Simulation summary

PBE+D3(BJ) run on WMo3S8 (space group P-6m2, hexagonal), (0001) biaxial strain, ε = -1% finished: average volume per atom = 17.0 Å³/atom
mBJ run on Mn2ZrTiO6 (space group R3, rhombohedral), (0001) biaxial strain, ε = +1.2% (remark: not the ground state) finished: maximum spin magnetic moment on a single atom = 4.587 μB
rSCAN run on NaTi2CSb (space group P4/mmm, tetragonal) finished: average volume per atom = 16.4 Å³/atom
DFT (LDA) run on ScSbO4 (space group Cmmm, orthorhombic), +3.6% shear, axes [001] and [010] finished: CBM effective mass = 0.32 mₑ
HSE06@PBE run on W2TeO9 (space group Cmmm, orthorhombic) finished: calculated direct gap E_g,dir = 3.072 eV
DFT-PBE run on CdZnSSe (space group P3m1, trigonal) finished: a = 4.107 angstrom, unit-cell edge length c = 13.60 angstrom, calculated density = 4.827 g/cm³, nearest-neighbor distance averaged over all atoms = 2.502 angstrom
PET-OMAD-S (machine-learned potential) run on monoclinic cobalt monogermanide, (001) biaxial strain, ε = -1.2% finished: average volume per atom = 12.6 Å³/atom
DFT-PBEsol run on Ag5InSnSb (space group Pmm2, orthorhombic), (001) biaxial strain, ε = +3% (remark: doubtful) finished: distance from tin to the furthest atom in its first coordination sphere = 3.184 angstrom
rev-vdW-DF2 run on HS (space group Fm-3m, cubic) finished: formation energy = 1.01 eV atom⁻¹
optB88-vdW run on Cd3Zn3S5Se (space group Cm, monoclinic), +1% biaxial strain parallel to (001), zero out-of-plane strain finished: CBM effective mass = 0.13 mₑ
PBE0@PBE run on Mo4S3Se5 (space group P3m1, trigonal), (0001) biaxial strain, ε = +0.8% finished: calculated band gap = 1.56 eV
DFT (r2SCAN) run on CSiO4 (space group I41md), +2.4% uniaxial strain along [110], other dimensions held finished: calculated band gap = 5.52 eV
optB88-vdW run on In5AlSb2As4 (space group Pmm2, orthorhombic) finished: average volume per atom = 30.9 Å³/atom
DFT-PBE run on MgZn4CdO6 (space group P3m1, trigonal) finished: formation energy = -1.53 eV atom⁻¹
CHGNet 0.3.0 (machine-learned potential) run on BiSbO4 (bismuth antimonate) (space group Cmmm, orthorhombic), uniaxial [001] strain of +0.8% finished: E(ε) − E(0) = 0.392 meV/atom, uniaxial tensile stress (negative in compression) = 1.278 GPa
DFT-PBEsol run on CrGe2S3 (space group Immm, orthorhombic), [001] axis strained by +2.4%, remaining dimensions unchanged finished: nearest-neighbor distance averaged over all atoms = 2.561 angstrom, minimum first-shell coordination distance d_min of Ge = 2.619 angstrom, distance from germanium to the furthest atom in its first coordination sphere = 2.780 angstrom
PW91 run on PdNi3 (space group Cmmm, orthorhombic) finished: N(E) within ~0.2 eV of E_F = 1.672 states/eV per atom, near-E_F spin polarization = -80.95 %, maximum spin magnetic moment on a single atom = 0.738 μB
DFT (LDA) run on wurtzite gallium phosphide finished: hole conductivity effective mass (directional harmonic mean) = 0.251 mₑ; vs observed: GaP (F-43m): hole mass = 0.6 m_e (weighted average)
DFT-PBE run on ZrSiSe (space group P4/nmm) finished: average volume per atom = 18.7 Å³/atom; vs observed: volume = 18.30 Å³/atom (diffraction)
MACE-MPA-0 (machine-learned potential) run on Cd4SeTe3 (space group P-4m2, tetragonal), with the lattice vectors of Hg4SeTe3 finished: Voigt–Reuss–Hill shear modulus = 12.26 GPa, isotropic Young's modulus in the Voigt–Reuss–Hill (VRH) scheme = 32.65 GPa, elastic modulus C11 = 52.54 GPa, elastic modulus C12 = 16.22 GPa, elastic modulus C13 = 27.50 GPa, elastic modulus C33 = 42.90 GPa
DFT-PBE run on PdNiSi (space group P-62m, hexagonal) finished: calculated band gap = 0.00 eV
DFT (r2SCAN) run on BaSnHfTiO6 (space group F-43m, cubic) finished: CBM effective mass = 0.76 mₑ
DFT-PBE run on YBaCuFeO5 (space group P4mm, tetragonal), (001) biaxial strain, ε = -0.5% (remark: doubtful) finished: strain along the (001) plane normal = 0.664 %
DFT-PBEsol run on thiospinel CoNi2S4, +2.4% biaxial strain parallel to (001), zero out-of-plane strain finished: N(E) within ~0.4 eV of E_F = 0.563 states/eV per atom, E(ε) − E(0) = 16.14 meV/atom, average in-plane stress (tensile positive) = 7.065 GPa
GFN1-xTB (tight binding) run on α-silicon nitride, +1% biaxial strain parallel to (0001), zero out-of-plane strain finished: E(ε) − E(0) = 3.060 meV/atom, average in-plane stress (tensile positive) = 4.223 GPa
SevenNet-l3i5 (machine-learned potential) run on Pd2GeAl (space group C222) finished: formation energy = -0.49 eV atom⁻¹
DFT-PBE run on GaSnC2 (space group R-3m, rhombohedral), P = 7.5 GPa finished: average volume per atom = 11.7 Å³/atom
PET-OMat-S (machine-learned potential) run on BaTeSe (space group Fmmm, orthorhombic) finished: formation energy = -1.25 eV atom⁻¹
DFT-PBEsol run on V6PN2 (space group P312) (remark: doubtful: the average over energy may be far from the value at the Fermi level itself, and can even change the other way) finished: N(E) within ~0.4 eV of E_F = 0.703 states/eV per atom
PET-OMAD-S (machine-learned potential) run on PtPdZn2 (space group Pmmm) finished: Voigt–Reuss–Hill shear modulus = 64.63 GPa, isotropic Young's modulus in the Voigt–Reuss–Hill (VRH) scheme = 171.8 GPa, Poisson's ratio (Hill) = 0.329, polycrystalline longitudinal sound velocity = 4.422 km/s, polycrystalline shear wave velocity = 2.232 km/s, θ_D^el = 310.4 K
MACE-MPA-0 (machine-learned potential) run on In3PAsSb (space group P3m1, trigonal) finished: average volume per atom = 30.6 Å³/atom
PET-MAD-S 1.6 (machine-learned potential) run on Ge2Pb5C (space group Pm, monoclinic) (remark: doubtful: it relaxed to a cell whose proportions differ from the given one's by over 8%) finished: average volume per atom = 28.6 Å³/atom